Simulation summary

Calculations on MoWS₂Se₂ (space group P3m1, No. 156) (biaxial ε∥ = +4.5%, (0001) plane) with GFN1-xTB (tight binding) yield an atomic volume of 20 Å^3/atom.
With LDA (VWN), we obtain for Ge₄S₇Se (space group P3m1, No. 156) a calculated bandgap of 0.0 eV.
As measured, CdCl2 (R-3m) has a volume of 24.94 Å³/atom (diffraction). Calculations on CdCl₂ (space group Pnnm, No. 58) with PET-OMat-S (machine-learned potential) yield an atomic volume of 26 Å^3/atom.
With WC, we obtain for hcp Cu (biaxial ε∥ = +2.4%, (112̄0) plane) a N(E) within ~0.2 eV of EF of 0.328 states/eV per atom, a mean magnitude of the group velocity on the Fermi surface of 9.678 10⁵ m/s and an average in-plane normal stress (+ tensile, − compressive) of 5.320 GPa.
With PBE, we obtain for Ga₁₆Ni₇Tm₆ (space group Fm3̄m, No. 225) a heat of formation of -0.5 eV/atom.
Calculations on Ti₄GeC₃ (space group P4̄3m, No. 215) with GFN1-xTB (tight binding) yield a lowest zone-centre optic mode frequency (negative when imaginary) of 86.47 cm-1.
With PBEsol, we obtain for Zr₂N₂O (space group I4/mmm, No. 139) (remark: without LO-TO splitting) an ω_max(Γ) of 757 cm-1.
With PBEsol, we obtain for Ge₃Si₃N₈ (space group R3, No. 146) (biaxial ε∥ = -3%, (0001) plane) (remark: doubtful) a directionally averaged hole effective mass (harmonic mean) of 1.237 m_e.